Computed values

formula  case  functional  cell volume per atom [Å³/atom]  lab value
BC8 elemental tin  ε_[001] = +2%, uniaxial  GFN1-xTB (tight binding)  30.1  unstrained Sn (I41/amd): volume 27.05 Å³/atom (diffraction)